Calculated properties

Calculations on Zr3HfO8 in I-42m with GGA-PBEsol yield an enthalpy of formation of -3.57 eV/atom. With rev-vdW-DF2, we obtain for ordered Cs0.5K0.5GeBr3 in Pm (-1% uniaxial strain parallel to [100]) a calculated bandgap of 3.03 eV. With GGA-PBE, we obtain for La4N2Se3 in Pnnm a B_0 of 56 GPa. With GGA-PBEsol, we obtain for ordered Mg0.25Zn0.75O in Cm (biaxially strained by -1.2% in the (100) plane) a calculated E_g^dir of 1.238 eV. When Mg0.25Zn0.75O (alloy, P63mc) is measured, the band gap is 3.83 eV (film, optical absorption). Calculations on SiO2 in Pccn with PET-OMat-S+D3(BJ) (machine-learned potential) yield a V/N of 13.8 Å³ per atom. Experiment gives SiO2 (P3221) a volume of 12.56 Å³/atom (diffraction). Calculations on Sr2MgReO6 in Fm-3m with GGA-PBEsol yield a magnetization M of 0.09 Bohr magnetons per atom. Calculations on In3La in Pm-3m with GGA-PBE yield a mass density of 7.277 g/cm3, a mean nearest-neighbour distance of 3.391 Å, a cell parameter a of 4.796 Å and an In-site bond length averaged over the 12 nearest neighbours of 3.391 Å. In the lab, it shows a = 4.732 Å. Calculations on CdHg3Se4 in P-43m (-0.5% biaxial strain in the (001) plane) with GGA-PBEsol yield a lowest zone-center optical phonon frequency (negative if imaginary) of 15.80 1/cm. With GFN1-xTB (tight binding), we obtain for Si4C in Imma a V/N of 17.6 Å³ per atom. With GGA-PBE, we obtain for ordered Cd0.5Mg0.25Zn0.25S0.5Se0.5 in Fmm2 (-0.8% uniaxial strain parallel to [010]) a cell parameter a of 8.294 Å, a b-axis length of 8.295 Å, a lattice constant c of 11.84 Å, a mass density of 4.375 g/cm3, a mean nearest-neighbour distance of 2.472 Å and a minimum distance from Se to its nearest neighbors of 2.482 Å. With GGA-PBE, we obtain for SnWO5 in Pm (+0.75% biaxial strain in the (010) plane) a V/N of 14.2 Å³ per atom. Calculations on La2SrP2Cl2 in Cc (biaxially strained by -0.5% in the (001) plane) with GGA-PBEsol yield a strain energy per atom of 0.280 meV per atom and an average in-plane normal stress (+ tensile, − compressive) of -0.287 GPa. With GGA-PBE, we obtain for LaScO3 in P3m1 a V/N of 14.1 Å³ per atom. When LaScO3 (Pnma) is measured, the volume is 13.31 Å³/atom (diffraction). With rSCAN, we obtain for VO2F (vanadium dioxide fluoride) in P4/mmm a V/N of 12.4 Å³ per atom. Calculations on intermetallic YAg2 in I4/mmm with r²SCAN yield a DOS near E_F (about ±0.2 eV) of 0.387 states/eV per atom and an average Fermi velocity of 5.997 10⁵ m/s. With HSE06@PBE, we obtain for 1T-SnSe2 in P-3m1 (+1% uniaxial strain along [1-100]) a calculated E_g^dir of 1.351 eV. Experimentally, unstrained SnSe2 (CdI2 type, P-3m1) has a smallest direct gap of 1.97 eV (single crystal, 77 K, allowed direct transitions, optical absorption edge). With PBE+D3(BJ), we obtain for CdSnO2 (cadmium tin oxide) in P21/m (at 3 gigapascals) a V/N of 16.4 Å³ per atom. With GGA-PBEsol, we obtain for GaB12C2 in R-3m (+1.2% uniaxial strain along [0001]) a cell parameter a of 5.622 Å, a lattice constant c of 12.93 Å, a mass density of 3.145 g/cm3, a mean nearest-neighbour distance of 1.692 Å, a minimum distance from B to its nearest neighbors of 1.583 Å and a longest B–neighbour distance in the first coordination sphere of 1.886 Å. Calculations on MoTaCN in P3m1 with GGA-PBEsol yield a DOS near E_F (about ±0.2 eV) of 0.260 states/eV per atom. Calculations on cubic barium metatitanate (biaxially strained by -4.5% in the (001) plane) with GGA-PBEsol (remark: doubtful) yield a hole effective mass m_h* harmonically averaged over directions of 1.135 m_e. With rigid-ion Morse (force field), we obtain for cubic barium metastannate (+0.5% uniaxial strain parallel to [111]) (remark: without LO-TO splitting) a highest phonon wavenumber at q = 0 (without LO–TO splitting) of 666 1/cm. Experimentally, BaSnO3 (cubic perovskite, Pm-3m) has a highest zone-centre phonon of 723 cm⁻¹ (single crystal, LO3 mode, flux-grown, far-IR spectroscopy). With GGA-PBE, we obtain for CuZn2InSe4 in I-42m a lowest zone-center optical phonon frequency (negative if imaginary) of 62.49 1/cm. With SevenNet-0 (machine-learned potential), we obtain for ZrGe2O6 in C222 a lowest zone-center optical phonon frequency (negative if imaginary) of -89.42 1/cm. Calculations on Sc3GaAl2N6 (scandium gallium aluminum nitride) in Cm with GW (G0W0@PBEsol) yield a calculated E_g^dir of 4.161 eV.